We ran DFT-PBEsol on TiVO<sub>4</sub> (Cmmm, No. 65) and found that its cell volume per atom is 10 Å³ per atom.
We ran rSCAN on LaAl<sub>6</sub> (P4/nbm, No. 125) and found that its cell volume per atom is 21 Å³ per atom.
When Mg<sub>3</sub>Cu<sub>5</sub>O<sub>8</sub> (Pm, No. 6) is calculated with MACE-MPA-0 (machine-learned potential) (remark: without LO-TO splitting), the maximum zone-center phonon frequency (no LO-TO splitting) is 528 cm⁻¹.
We ran DFT-PBEsol on CuZr (Cm, No. 8) (under biaxial strain of +2.4% in the (100) plane) and found that its d<sub>max</sub> from Cu to its first coordination shell is 3.151 angstrom and its (100) out-of-plane strain is -3.441 %.
We ran DFT-PBEsol on CuZn<sub>2</sub>O<sub>3</sub> (R3, No. 146) (under 5 GPa) and found that its maximum atom-resolved spin moment is 0.465 Bohr magnetons.
We ran DFT-PBEsol on RuRhCo<sub>2</sub>Al<sub>4</sub> (Pmm2, No. 25) (ε_[001] = +1%, uniaxial) and found that its cell volume per atom is 12 Å³ per atom.
We ran DFT-PBEsol on Li<sub>2</sub>Au<sub>3</sub>F<sub>6</sub> (C2/m, No. 12) (remark: doubtful: it relaxed to a cell whose proportions differ from the given one's by over 8%) and found that its cell volume per atom is 13 Å³ per atom.
When ordered Ge<sub>0.5</sub>Si<sub>0.5</sub>O<sub>2</sub> (Cmmm, No. 65) is calculated with DFT-PBE, the lattice constant a is 6.144 angstrom, the b-axis lattice constant is 6.207 angstrom, the lattice parameter c is 2.809 angstrom, the theoretical density is 5.106 g/cm3, the average nearest-neighbour interatomic distance is 1.829 angstrom and the d<sub>min</sub>(O–first shell) is 1.815 angstrom.
We ran DFT-PBEsol on ferroelectric orthorhombic zirconium oxide (under biaxial strain of -1% in the (001) plane) (remark: without LO-TO splitting) and found that its maximum zone-center phonon frequency (no LO-TO splitting) is 726 cm⁻¹. Experiment gives unstrained ZrO2 (monoclinic, P21/c) a highest zone-centre phonon of 753 cm⁻¹ (powder, Raman spectroscopy).
When yavapaiite-type BaMoP<sub>2</sub>O<sub>8</sub> is calculated with DFT-PBE, the total magnetic moment per atom is 0.2 μB per atom.
We ran RPBE on rhombohedral barium titanium oxide (R3m, No. 160) and found that its formation energy is -2.9 eV/atom. Experimentally, BaTiO3 (tetragonal, P4mm) has a formation enthalpy of -1641 kJ/mol, or -3.402 eV/atom.
When CrMn3Ge4 (R3) is calculated with DFT-PBE, the N(E) within ~0.2 eV of E<sub>F</sub> is 0.718 states/eV per atom, the spin polarization around the Fermi energy is 22.02 % and the maximum atom-resolved spin moment is 2.088 Bohr magnetons.